Computed values

Compound	Symmetry	Case	Theory	S-wave velocity of the polycrystalline material [km/s]	θ_D from the mean sound velocity [K]	measured
ordered SrTe0.25Se0.75	#139	-	PET-MAD-S 1.6+D3(BJ) (machine-learned potential)	2.481	258.0	-
Ag2CdSe3SnTe	#40	-	PET-OMat-S (machine-learned potential)	1.420	152.6	-
CFe2NiZn	#123	on the lattice of Fe2NiZnN	PBEsol	3.463	528.4	-
AlBGaP3	#8	on the lattice of GaAlBAs3	PBEsol	4.435	539.0	-
ordered LaFeSi0.5Ge1.5	#8	-	PET-OMat-S (machine-learned potential)	2.703	334.1	-
Li2SOH2	P1	P1 order with 58% unlike pairs	MACE-MPA-0 (machine-learned potential)	3.069	445.7	-
PtSi2Ti	#47	-	PBEsol	1.961	275.1	-
AlCaIrTi	#111	-	PET-OMAD-S (machine-learned potential)	2.316	303.5	-
BaCo2Si	#194	-	PBEsol	2.287	282.0	-
Pb2BiNbO6	C2/m	-	PBEsol	1.911	261.3	-
CaNiSi2	#65	-	r2SCAN	4.333	557.9	-
AgSbS	Pnma	-	r2SCAN	1.508	168.8	-
radium oxide	#216	-	PBEsol	1.096	122.4	-
cadmium ferrite	#74	on the lattice of MgFe2O4	r2SCAN	2.872	444.0	-
CuGeP3Si	#9	-	PET-MAD-S 1.6 (machine-learned potential)	3.424	428.8	-
TbYIn2Al4	P4/mmm	-	r2SCAN	3.163	377.1	-
RbCN	Pmmn	-	PBEsol	1.343	152.9	-
Al2STe2	#44	-	PBEsol	2.054	221.6	-
Ga2AsP	Pmc21	-	r2SCAN	3.308	392.7	-
TiSe2	Pa-3	-	r2SCAN+D3(BJ)	2.679	325.7	TiSe2 (hexagonal layered, charge density wave state, P-3m1): Debye temperature 220 K (ceramic, calorimetric, low-temperature heat capacity fit)
CaIr3RhSr	#166	R-3m order with 75% unlike pairs	PET-OMat-S (machine-learned potential)	2.038	256.5	-
Y2Pt4PbGa	P312	-	SevenNet-l3i5 (machine-learned potential)	1.588	195.2	-
As3CdIn2PSn	#1	-	PET-OMAD-S (machine-learned potential)	2.180	240.4	-
Fe2NiPd	P4/mmm	-	r2SCAN	2.844	408.8	-